Calculated properties

GGA-PBE run on spinel ZnSc2O4 finished: ρ = 4.247 g cm⁻³, mean nearest-neighbour (NN) spacing = 2.072 angstrom, a-axis length = 8.819 angstrom, mean distance between the scandium site and the 6 closest atoms = 2.126 angstrom
r2SCAN meta-GGA run on lanthanum zirconium oxide pyrochlore finished: ρ = 6.015 g cm⁻³, mean nearest-neighbour (NN) spacing = 2.170 angstrom, a-axis length = 10.81 angstrom, mean distance between the zirconium site and the 6 closest atoms = 2.106 angstrom [observed: density 5940 kg/m³, a = 10.774 Å (pyrochlore, powder XRD)]
r2SCAN+D3(BJ) run on trigonal Ga4TeSeS2 (P3m1, No. 156) finished: ρ = 4.682 g cm⁻³, mean nearest-neighbour (NN) spacing = 2.428 angstrom, a-axis length = 3.756 angstrom, c-axis lattice parameter = 15.95 angstrom, mean distance between the gallium site and the 4 closest atoms = 2.445 angstrom
GGA-PBEsol run on tetragonal Sm2NbVO8 (I-4, No. 82) finished: ρ = 6.338 g cm⁻³, mean nearest-neighbour (NN) spacing = 1.890 angstrom, a-axis length = 5.180 angstrom, c-axis lattice parameter = 11.18 angstrom, mean distance between the samarium site and the 8 closest atoms = 2.403 angstrom
GGA-PBEsol run on rhombohedral CoFe (R-3m, No. 166) finished: ρ = 8.710 g cm⁻³, mean nearest-neighbour (NN) spacing = 2.484 angstrom, a-axis length = 2.499 angstrom, c-axis lattice parameter = 12.13 angstrom, minimum pair distance r_min around Co sites = 2.484 angstrom [observed: CoFe (wairauite, Pm-3m): density 8.2 g/cm³]
GGA-PBEsol run on B2 ruthenium monoaluminide finished: ρ = 8.072 g cm⁻³, mean nearest-neighbour (NN) spacing = 2.577 angstrom, a-axis length = 2.975 angstrom, mean distance between the aluminum site and the 8 closest atoms = 2.577 angstrom [observed: density 7.87 g/cm³ (CsCl type (B2), theoretical density), a = 2.992 Å (quoted from Fleischer et al.)]
GGA-PBEsol run on hexagonal CsMgBr3 (caesium magnesium bromide) (P63/mmc, No. 194) finished: ρ = 4.128 g cm⁻³, mean nearest-neighbour (NN) spacing = 2.884 angstrom, a-axis length = 7.551 angstrom, c-axis lattice parameter = 6.466 angstrom, mean distance between the magnesium site and the 6 closest atoms = 2.660 angstrom
GGA-PBEsol run on hexagonal Ti3Si3N8 (P-6, No. 174) finished: ρ = 3.342 g cm⁻³, mean nearest-neighbour (NN) spacing = 1.789 angstrom, a-axis length = 8.022 angstrom, c-axis lattice parameter = 3.030 angstrom, mean distance between the titanium site and the 4 closest atoms = 1.894 angstrom
DFT-LDA run on antipolar orthorhombic zirconium(IV) oxide finished: ρ = 5.968 g cm⁻³, mean nearest-neighbour (NN) spacing = 2.089 angstrom, a-axis length = 5.167 angstrom, lattice parameter b = 5.253 angstrom, c-axis lattice parameter = 10.11 angstrom, minimum pair distance r_min around Zr sites = 2.047 angstrom [observed: a = 10.086, b = 5.261, c = 5.091 Å (powder, time-of-flight neutron diffraction, on the paper's own axes); ZrO2 (phase not stated): density 6.1 g/cm³ (ceramic, approximate value)]
GGA-PBEsol run on SnSi7 (Pmm2) finished: ρ = 3.037 g cm⁻³, mean nearest-neighbour (NN) spacing = 2.378 angstrom, a-axis length = 3.932 angstrom, lattice parameter b = 7.880 angstrom, c-axis lattice parameter = 5.565 angstrom, mean distance between the tin site and the 4 closest atoms = 2.550 angstrom
GGA-PBEsol run on Pb3CdS4 (R-3m) finished: ρ = 7.427 g cm⁻³, mean nearest-neighbour (NN) spacing = 2.864 angstrom, a-axis length = 4.088 angstrom, c-axis lattice parameter = 39.97 angstrom, mean distance between the cadmium site and the 6 closest atoms = 2.754 angstrom
PBE+D3(BJ) run on rhombohedral InGaTe2 (R3m, No. 160) finished: ρ = 5.663 g cm⁻³, mean nearest-neighbour (NN) spacing = 2.690 angstrom, a-axis length = 4.187 angstrom, c-axis lattice parameter = 25.48 angstrom, mean distance between the tellurium site and the 3 closest atoms = 2.769 angstrom
GGA-PBE run on monoclinic HfTaGe2Si2 (C2, No. 5) finished: ρ = 9.566 g cm⁻³, mean nearest-neighbour (NN) spacing = 2.638 angstrom, a-axis length = 5.046 angstrom, lattice parameter b = 8.668 angstrom, c-axis lattice parameter = 5.114 angstrom, angle β between the conventional lattice vectors a and c = 119.5 °
GGA-PBE run on rhombohedral Ba2LaSbO6 (R-3, No. 148) finished: ρ = 6.348 g cm⁻³, mean nearest-neighbour (NN) spacing = 2.212 angstrom, a-axis length = 6.185 angstrom, c-axis lattice parameter = 14.96 angstrom, mean distance between the lanthanum site and the 6 closest atoms = 2.376 angstrom
r2SCAN meta-GGA run on monoclinic ZrNbTi2Ge2Si6 (C2, No. 5) finished: ρ = 5.397 g cm⁻³, mean nearest-neighbour (NN) spacing = 2.577 angstrom, a-axis length = 8.724 angstrom, lattice parameter b = 8.489 angstrom, c-axis lattice parameter = 4.933 angstrom, angle β between the conventional lattice vectors a and c = 90.09 °
GGA-PBEsol run on cubic HfHg2 (Fd-3m, No. 227) finished: ρ = 15.37 g cm⁻³, mean nearest-neighbour (NN) spacing = 2.970 angstrom, a-axis length = 7.943 angstrom, mean distance between the mercury site and the 6 closest atoms = 2.808 angstrom
GGA-PBE run on Co3ZnC (Pm-3m) finished: ρ = 8.136 g cm⁻³, mean nearest-neighbour (NN) spacing = 2.019 angstrom, a-axis length = 3.730 angstrom, mean distance between the zinc site and the 12 closest atoms = 2.637 angstrom
GGA-PBEsol run on monoclinic Ga2BiAlO6 (Cm, No. 8) finished: ρ = 6.578 g cm⁻³, mean nearest-neighbour (NN) spacing = 1.913 angstrom, a-axis length = 12.54 angstrom, lattice parameter b = 3.165 angstrom, c-axis lattice parameter = 6.139 angstrom, angle β between the conventional lattice vectors a and c = 102.3 °
GGA-PBE run on fluorite-type CoSi2 (Fm-3m), -0.75% biaxial strain in the (001) plane finished: ρ = 4.995 g cm⁻³, mean nearest-neighbour (NN) spacing = 2.316 angstrom, min. Si–1NN distance = 2.316 angstrom, d_max from Si to its first coordination shell = 2.316 angstrom, strain along the (001) plane normal = 1.016 % [observed: unstrained CoSi2 (Fm-3m): density 4.9 g/cm³ (300 K)]
GGA-PBEsol run on monoclinic PtIrNi2Si4 (Pm, No. 6) finished: ρ = 9.641 g cm⁻³, mean nearest-neighbour (NN) spacing = 2.345 angstrom, a-axis length = 5.277 angstrom, lattice parameter b = 3.473 angstrom, c-axis lattice parameter = 5.799 angstrom, angle β between the conventional lattice vectors a and c = 90.27 °
DFT-LDA run on trigonal CdZn5Se6 (P3m1, No. 156) finished: ρ = 5.631 g cm⁻³, mean nearest-neighbour (NN) spacing = 2.426 angstrom, a-axis length = 3.971 angstrom, c-axis lattice parameter = 19.72 angstrom, mean distance between the selenium site and the 4 closest atoms = 2.445 angstrom
rev-vdW-DF2 run on hexagonal NbReS4 (P-6m2, No. 187) finished: ρ = 6.140 g cm⁻³, mean nearest-neighbour (NN) spacing = 2.435 angstrom, a-axis length = 3.283 angstrom, c-axis lattice parameter = 11.80 angstrom, mean distance between the niobium site and the 6 closest atoms = 2.467 angstrom
GGA-PBEsol run on monoclinic BaAl2HfO6 (P21/m, No. 11) finished: ρ = 5.651 g cm⁻³, mean nearest-neighbour (NN) spacing = 1.869 angstrom, a-axis length = 5.311 angstrom, lattice parameter b = 9.595 angstrom, c-axis lattice parameter = 5.371 angstrom, angle β between the conventional lattice vectors a and c = 90.18 °
GGA-PBEsol run on tetragonal HfZrCN (P4/mmm, No. 123) finished: ρ = 10.20 g cm⁻³, mean nearest-neighbour (NN) spacing = 2.289 angstrom, a-axis length = 3.243 angstrom, c-axis lattice parameter = 4.579 angstrom, mean distance between the hafnium site and the 6 closest atoms = 2.292 angstrom